Crystal & Space group & System & experiment & Method & Result \\
\hline
ordered GaP$_{0.5}$As$_{0.5}$ & R3m & - & GaP0.5As0.5 (alloy, F-43m): smallest direct gap 2.04 eV (polycrystal, 1e+17 carriers per cm³, 300 K, electroreflectance) & HSE03 & computed direct band gap 1.728 eV \\
hcp Co & P6$_{3}$/mmc & - & volume 11.08 Å³/atom (diffraction) & r2SCAN & volume 10.6 A^3/atom \\
ordered Zr$_{0.4}$Ti$_{0.6}$N & R$\bar{3}$m & -0.5% biaxial strain in the (0001) plane & - & PBE & a-axis length 3.098 Å; unit cell dimension c 38.12 Å; ρ 6.227 g/cm3; mean NN distance 2.174 Å; shortest center-to-vertex distance in the Ti coordination polyhedron 2.152 Å; largest Ti–ligand distance in the first coordination shell 2.154 Å \\
NiAgCu2 & P-3m1 & - & - & SCAN & volume 12.6 A^3/atom \\
HfWO5 & Pmn21 & +1% biaxial strain in the (100) plane & - & PBE & hole effective mass m$_{h}$* harmonically averaged over directions 1.582 m_e; strain energy per atom 2.460 meV/atom; mean in-plane stress σ$_{∥}$ (positive = tensile) 2.941 GPa \\
HgZn$_{3}$S$_{2}$Se$_{2}$ & Cm & +1.5% uniaxial strain along [100] & - & PBEsol & strain energy per atom 1.086 meV/atom; axial stress under uniaxial loading (tensile positive) 1.243 GPa \\
TeMoO$_{6}$ & P4/mmm & at 2.5 GPa & - & PBE & computed bandgap energy 0.00 eV \\
Li2NbBiO6 & R-3 & - & - & PBEsol & volume 11.2 A^3/atom \\
Fe2SiP & Pmc21 & spins alternating (100) planes & - & PBE & DOS within ~0.2 eV of E$_{F}$ 0.740 states/eV per atom; largest local magnetic moment (spin contribution) 0.000 Bohr magnetons; energy relative to the ferromagnetically initialized state 3.16 meV per Fe atom \\
β-GaN & - & +0.75% uniaxial strain along [001] & unstrained GaN (zinc-blende, F-43m): band gap 3.27 eV (approximate value) & GW (G0W0@PBE) & computed direct band gap 2.381 eV \\
ThV$_{2}$H$_{2}$ (thorium vanadium hydride) & P6/mmm & - & - & PET-OMat-S (machine-learned potential) & bulk modulus B$_{0}$ 96 GPa \\
SrPbZr2O6 & Amm2 & on the lattice of CaPbZr2O6 & - & HSEsol & computed direct band gap 4.607 eV \\